r²SCAN+SOC predicts that SnLa2SrO6 (R-3, #148) (-1.5% uniaxial deformation along [11-20]) has a calculated band gap of 4.4 eV.
HSEsol gives Ga2Se2Te (I41md, #109) (ε = -3% along [001], all other strain components zero) a calculated band gap of 2.4 eV.
Experiment gives In0.5Ga1.5O3 (alloy, monoclinic beta-Ga2O3 type (dominant), C2/m) a band gap of 4.55 eV (film). GW (G0W0 from HSE06) gives ordered In0.5Ga1.5O3 (Cm, #8) a calculated band gap of 4.5 eV.
LDA predicts that InAl2N3 (I-4m2) (at 10 GPa) has a calculated band gap of 2.0 eV.